Compound, Space group, System, Method, Remark, Result, measured
Mo₄Nb₂NiW, "P4/mmm, no. 123", superlattice with a 1 + 1 repeat, RPBE, doubtful: it includes the strain energy of another functional's geometry, formation energy 0.1 eV atom⁻¹, -
Ni6FePt, Fm-3m, 1 + 1 superlattice, PBE, -, electronic density of states near the Fermi level (within about 0.4 eV) 1.204 states/eV per atom; spin polarisation in the vicinity of the Fermi level -59.94 %; maximum atom-resolved spin moment 3.021 μB, -
lead diiodide (PbI₂), -, "2D form, bilayer, parallel stacking, I over I", HSE03, -, theoretical band gap 3.0 eV, -
FeNiSeTe, P3m1, 1 + 1 superlattice, PET-OMat-S (machine-learned potential), -, formation energy 0.0 eV atom⁻¹, -
AlAg, Pmma, 3 + 3 superlattice, WC, -, theoretical band gap 0.0 eV, -
Ni₇Si₂Sn₂, "P3m1, no. 156", superlattice with a 2 + 2 repeat, PBE, -, electronic density of states near the Fermi level (within about 0.4 eV) 0.594 states/eV per atom, -
gadolinium scandate (GdScO₃), "P3m1, no. 156", superlattice with a 3 + 3 repeat, PBE, -, density 6.468 g/cm3; average nearest-neighbor distance 2.213 Å; cell length a 3.586 Å; c lattice constant 17.30 Å; average bond length from Gd to its 7 closest atoms 2.390 Å; average bond length from Sc to its 7 closest atoms 2.278 Å, "GdScO3 (perovskite, Pnma): density 6.638 g/cm³ (from unit-cell volume)"
Pb₂S₂SeSn₂Te, "Pm, no. 6", superlattice with a 1 + 1 repeat, PET-OMat-S (machine-learned potential), -, formation energy -0.4 eV atom⁻¹, -
Co₆MoW, "P6̄m2, no. 187", -, SevenNet-0 (machine-learned potential), -, volume 12 Å³/atom, -
AsBiSe₂Te, -, "2D form, bilayer, parallel stacking, Te over Se", r2SCAN, -, "theoretical direct gap Eg,dir 0.850 eV", -
Bi₂Se₂Te, -, 2D form, PBE+rVV10L, -, EA 4.8 eV, -
Co₄FeMnNi₂, "P3m1, no. 156", superlattice with a 1 + 1 repeat, PBEsol, -, electronic density of states near the Fermi level (within about 0.4 eV) 1.224 states/eV per atom; spin polarisation in the vicinity of the Fermi level -21.89 %; maximum atom-resolved spin moment 2.235 μB, -
HfNbS₈TaZr, "P2/m, no. 10", superlattice with a 1 + 1 repeat, r2SCAN+rVV10, doubtful, electronic density of states near the Fermi level (within about 0.4 eV) 0.357 states/eV per atom, -
Pd2SnGe, Pmn21, -, LAK, doubtful: it includes the strain energy of another functional's geometry, formation energy -0.3 eV atom⁻¹, -
SSe₂TeZn₄, "P3m1, no. 156", superlattice with a 2 + 2 repeat, r2SCAN, -, density 5.150 g/cm3; average nearest-neighbor distance 2.435 Å; cell length a 4.035 Å; c lattice constant 26.48 Å; average bond length from S to its 4 closest atoms 2.403 Å; average bond length from Te to its 4 closest atoms 2.580 Å, -
aluminum antimonate (AlSbO₄), "P6₃mc, no. 186", -, HSE06, -, theoretical band gap 4.4 eV, -
BaO₆SrZr₂, "Pmma, no. 51", superlattice with a 2 + 2 repeat, rigid-ion Morse (force field), -, B0 181 GPa, -
AsGa₂P, "P2/m, no. 10", superlattice with a 1 + 1 repeat, mBJ, -, theoretical band gap 1.0 eV, "AsGa2P (alloy, F-43m): band gap 2.0 eV (300 K)"
C₂HfMoN₂Zr₂, "Pm, no. 6", superlattice with a 2 + 2 repeat, MACE-MPA-0 (machine-learned potential), -, formation energy -0.7 eV atom⁻¹, -
CNbSiSn, "Pmn2₁, no. 31", -, MACE-MPA-0 (machine-learned potential), doubtful: it relaxed to a cell whose proportions differ from the given one's by over 8%, θD^el 377.8 K, -
strontium sulfite (SrSO₃), "P2₁/m, no. 11", -, revPBE+D3(BJ), -, directional harmonic mean hole mass ⟨1/mh*⟩⁻¹ 2.236 m_0, -
In2TeSe, -, "sheet, two layers, turned 180°, Se over Te", PBE+D3(BJ), -, bilayer E_bind per unit area 0.185 J m⁻², -
NbS₂Se₂W, "P6̄m2, no. 187", superlattice with a 4 + 4 repeat, r2SCAN, doubtful: it includes the strain energy of another functional's geometry, formation energy -0.9 eV atom⁻¹, -
Mo₃W, "P4/mmm, no. 123", -, optB88-vdW, -, volume 16 Å³/atom, -
Co₂GeNi₂Si₃, "Pm, no. 6", superlattice with a 1 + 1 repeat, SevenNet-l3i5 (machine-learned potential), -, volume 12 Å³/atom, -
BiSbSeTe₂, -, "2D form, bilayer, one layer rotated by 180°, Te directly above Se", MACE-MPA-0+D3(BJ) (machine-learned potential), -, bilayer E_bind per unit area 0.433 J m⁻², -
TiSe2, -, "sheet, two layers, parallel, Se over Se", PBE, -, theoretical band gap 0.0 eV, -
B₂CTe, -, "2D form, bilayer, one layer rotated by 180°, B directly above Te", rev-vdW-DF2, -, electronic density of states near the Fermi level (within about 0.2 eV) 0.337 states/eV per atom; bilayer E_bind per unit area 0.555 J m⁻², -
InN₃Sc₂, "Immm, no. 71", -, WC, -, electron band mass 0.40 m_0, -
Br₃Cl₃Cs₂Sn, "R3m, no. 160", superlattice with a 1 + 1 repeat, PET-MAD-S 1.6 (machine-learned potential), -, volume 34 Å³/atom, -
Ta2MoWN4, P-6m2, 2 + 2 superlattice, r2SCAN, -, theoretical band gap 0.0 eV, -
CCrNZr, "P3m1, no. 156", -, PBEsol, -, cell length a 3.019 Å; c lattice constant 5.396 Å; density 6.599 g/cm3; average nearest-neighbor distance 2.137 Å; average bond length from Zr to its 6 closest atoms 2.302 Å, -